First-principles data

Crystal; Symmetry; Case; Functional; Remark; Volume [Å³/atom]; measured
Ge9Si; R3m; -1% biaxial strain in the (0001) plane; GFN1-xTB (tight binding); -; 23.8; -
Zn2SrN2; P-3m1, #164; -; r2SCAN; -; 13.5; -
orthorhombic tridymite (SiO2); C2221, #20; under uniaxial strain of +0.5% in the [100] direction; PBE; -; 15.7; unstrained SiO2 (C2221): volume 15.08 Å³/atom (diffraction)
NaKO; F-43m, #216; 10 GPa; PBEsol; -; 15.0; -
SnAuIn3; Cm, #8; under uniaxial strain of -1% in the [010] direction; PBE; -; 26.4; -
AlB3Sb4; P-43m; -; PBEsol; -; 20.7; -
ferroelectric orthorhombic HfO2; -; -; PBEsol; -; 10.9; HfO2 (P21/c): volume 11.53 Å³/atom (diffraction)
LiTaO3; Pnma; -; SevenNet-l3i5+D3(BJ) (machine-learned potential); -; 10.1; LiTaO3 (R3c): volume 10.56 Å³/atom (diffraction)
lime (CaO); -; -; PW91; -; 14.1; volume 13.94 Å³/atom (298 K, diffraction)
PdPtFeMn; Pmmm, #47; -; PBEsol; -; 13.5; -
YbIn2Sb2; P-3m1; -; PBEsol; -; 29.9; -
PdNi3Si4; Pm, #6; under uniaxial strain of -2.4% in the [010] direction; GFN1-xTB (tight binding); doubtful: it relaxed to a cell whose proportions differ from the given one's by over 8%; 14.3; -
AlIn2AsSb2; Imm2, #44; (100)-plane biaxial strain: +2.4%; r2SCAN; -; 31.7; -
ZnSiO3; R32, #155; -; WC; -; 9.0; ZnSiO3 (C2/c): volume 11.05 Å³/atom (diffraction)
SrAl2ZrO6; R32; at 4 GPa; rigid-ion Morse (force field); -; 10.2; -
Al2Sc2YN5; Imm2, #44; -; PET-MAD-S 1.6+D3(BJ) (machine-learned potential); -; 10.8; -
TiMoC2; R-3m, #166; -; LDA; -; 9.8; -
ZrMoCS; P-6m2; -; MACE-MPA-0 (machine-learned potential); -; 14.0; -
FeB-type LaSi; -; 3 GPa; PET-OMat-S (machine-learned potential); -; 24.6; LaSi (Pnma) at ambient pressure: volume 25.16 Å³/atom (diffraction)
trigonal Te; P3221, #154; 1 GPa; PET-OMat-S+D3(BJ) (machine-learned potential); -; 31.5; Te (P3121) at ambient pressure: volume 33.94 Å³/atom (diffraction)
ScLiK2Cl6; Fm-3m, #225; -; PET-OMat-S (machine-learned potential); -; 25.9; -
AlScO3; C2/m, #12; (001)-plane biaxial strain: -1.6%; MACE-MPA-0 (machine-learned potential); -; 11.3; unstrained AlScO3 (Pnma): volume 9.30 Å³/atom (283 K, diffraction)
ordered W0.5Mo0.5SSe; Pm, #6; -; GFN1-xTB (tight binding); -; 18.0; -
corundum-type In2O3; R-3c, #167; (0001)-plane biaxial strain: +2%; PET-OMAD-S (machine-learned potential); -; 13.0; unstrained In2O3 (R-3c): volume 12.61 Å³/atom (diffraction)
BaCaRu2O6; Imm2; -; LDA; -; 11.6; -
K2PtH6; Fm-3m; -; PBE; -; 15.2; -
FeRuBi2O6; R3, #146; -; r2SCAN; -; 12.5; -
GaAg3; Pm-3m, #221; -; SevenNet-0 (machine-learned potential); -; 17.6; -
ordered Sn0.125Si0.875C; P3m1, #156; (0001)-plane biaxial strain: +1.2%; PBEsol; -; 11.2; -
K2TaNbO6; R3m; +2.25% biaxial strain in the (0001) plane; PBE; -; 13.7; -
YSc2N3; C2/m, #12; -; PBE; -; 12.6; -
ordered SrHf0.5Zr0.5O3; Fm-3m, #225; -; SevenNet-l3i5 (machine-learned potential); -; 14.5; -